DFT results

monoclinic NaLaCoWO6 (#4)
functional: r2SCAN+U
bulk modulus: 139 GPa

orthorhombic Be2PN3 (#36)
functional: r2SCAN+SOC
r2SCAN gap with the coupling: 5.53 eV

orthorhombic CsKLiI3 (#63)
functional: r2SCAN+rVV10
mean Bader basin volume (Cs): 42.1 Å³
mean Bader basin volume (K): 21.8 Å³
mean Bader basin volume (Li): 4.3 Å³
mean Bader basin volume (I): 61.5 Å³

orthorhombic Ni5Ga (#65)
functional: r²SCAN
absorption of a small sphere in water (400 to 700 nm): 16 μm²/μm³
absorption of a small sphere in water (700 to 1350 nm): 3.6 μm²/μm³

rhombohedral PdSi64 (#166)
functional: r²SCAN
gap slope with pressure: -15.0 meV/GPa
calculated gap slope with log volume: 1.46 eV
hydrostatic bulk modulus: 97.0 GPa

orthorhombic MnCoNi4 (#47)
functional: r²SCAN
net moment: 1.36 μB/atom

cubic CdMnCr4S8 (#216)
functional: r²SCAN
mean electron mass: 0.68 m_e

triclinic K2Os(OH)6 (#2)
functional: r²SCAN
energy of formation: -1.24 eV/atom

Zr4In2N (I41/amd)
functional: r²SCAN
nearest neighbours (Zr–N): 2.21 Å
nearest neighbours (Zr–In): 3.12 Å

triclinic C14H11GdN2O11 (#2)
functional: r2SCAN+rVV10
mean Bader charge (N): -1.31 e
mean Bader charge (H): 0.45 e
mean Bader charge (Gd): 2.28 e
mean Bader charge (C): 0.66 e
mean Bader charge (O): -1.26 e

orthorhombic Zr6O2N (#58)
functional: r²SCAN
quadrupole coupling size (N): 0.314 MHz
highest NQR line (N): 0.276 MHz

Rb3CeNp2S6 (C2/m)
functional: r2SCAN+rVV10
volume: 28.9 Å³/atom

triclinic InGeTaS5 (#2)
functional: r²SCAN
electron mass (at 2° from b): 0.20 m_e
electron mass (at 16° from a): 0.92 m_e
electron mass (at 4° from the normal to the ab plane): 4.5 m_e

monoclinic Ru3Ir7 (#12)
functional: r²SCAN
states at the Fermi level per eV per atom of its element (Ru 4d): 1.02
states at the Fermi level per eV per atom of its element (Ir 5d): 0.68

hexagonal HfTa2 (#194)
functional: r²SCAN
wavelength (dip in reflectance): 670 nm
reflectance (dip in reflectance): 55 %

hexagonal Y3SnN2 (#194)
functional: r²SCAN
electrons per atom (filled shells, Y 4d): 1.7
band centre from the Fermi level (filled shells, Y 4d): -3.01 eV
electrons per atom (filled shells, Sn 5s): 1.5
band centre from the Fermi level (filled shells, Sn 5s): -7.32 eV
electrons per atom (filled shells, Sn 5p): 2.8
band centre from the Fermi level (filled shells, Sn 5p): -2.35 eV

hexagonal WMn2 (#194)
functional: r²SCAN
plasma frequency: 1.96 eV
rms Fermi velocity: 1.69 ×10⁵ m/s
resistivity times mean free path: 23.4 ×10⁻¹⁶ Ω m²
lowest plasma frequency: 1.82 eV
highest plasma frequency: 2.22 eV
resistivity times mean free path along best axis: 20.1 ×10⁻¹⁶ Ω m²

tetragonal vanadium dihydride (#139)
functional: r²SCAN
interband ε2 (3 eV): 8.5
interband ε2 (5 eV): 5.0

orthorhombic La2GeB2O8 (#60)
functional: r²SCAN
volume: 11.8 Å³/atom

tetragonal LiTlS (#129)
functional: r2SCAN+rVV10
volume: 21.4 Å³/atom

trigonal KAgOsBr6 (#149)
functional: r2SCAN+rVV10 shifted to the HSE06 gap
refractive index at 589 nm (across c): 1.35
refractive index at 589 nm (along c): 2.02

CsCl-type cesium bromide
functional: r2SCAN+rVV10
shear modulus: 11.2 GPa
Young's modulus: 27.8 GPa
Poisson ratio: 0.24
density: 4.57 g/cm³
hydrostatic bulk modulus: 18.1 GPa
universal anisotropy index: 0.00
experiment: shear modulus 8.85 GPa (CsCl structure, polycrystal, 298 K, Voigt-Reuss-Hill average of single-crystal constants, from single-crystal elastic constants), Young's modulus 23 GPa (cubic, polycrystal, 293 K), Poisson's ratio 0.263 (298 K, adiabatic, Hill average of single-crystal elastic constants, ultrasonic), density 4.456 g/cm³ (single crystal, 298 K), bulk modulus 15.8 GPa (295 K, average of room-temperature measurements in Landolt-Börnstein)

rhombohedral Y3PdPt8 (#160)
functional: r²SCAN
interband ε2 (0.5 eV): 75
interband ε2 (0.75 eV): 59
interband ε2 (1 eV): 36
interband ε2 (1.25 eV): 35
interband ε2 (1.5 eV): 24
interband ε2 (2 eV): 25

tetragonal TaAgAu (#129)
functional: r²SCAN
resistivity times mean free path along worst axis: 27.4 ×10⁻¹⁶ Ω m²

MgUI6 (P-31m)
functional: HSE06
calculated band gap: 2.42 eV

orthorhombic La4AsSe3 (#65)
functional: r2SCAN+rVV10
width of hyperbolic range: 0.00 eV
mean interband ε2 from 800 to 2500 nm: 1.8

monoclinic BaPt3Ge2 (#12)
functional: r²SCAN
states at the Fermi level per eV per atom of its element (Ba 5d): 0.39
states at the Fermi level per eV per atom of its element (Pt 5d): 0.35
states at the Fermi level per eV per atom of its element (Ge 4s): 0.050
states at the Fermi level per eV per atom of its element (Ge 4p): 0.38

monoclinic La4Ti5Si4O22 (#12)
functional: r2SCAN+U
magnetisation: 0.054 T

orthorhombic La2YCuS5 (#62)
functional: r²SCAN
electrons per atom (filled shells, La 5d): 1.7
electrons per atom (filled shells, La 4f): 0.2
band centre from the valence band top (filled shells, La 4f): -2.06 eV
electrons per atom (filled shells, Y 4d): 1.8
electrons per atom (filled shells, Cu 3d): 9.7
band centre from the valence band top (filled shells, Cu 3d): -1.78 eV

tetragonal NiPtPoO6 (#102)
functional: HSE06
sizes of the largest moments within atomic spheres (Ni): 1.67 μB

Mg3Ni2Zn (Fd-3m)
functional: r²SCAN
elastic constant (C11): 145 GPa
elastic constant (C12): 50.1 GPa
elastic constant (C44): 36.8 GPa

Ca2AuGa3 (Pmm2)
functional: r²SCAN
energy of formation: -0.67 eV/atom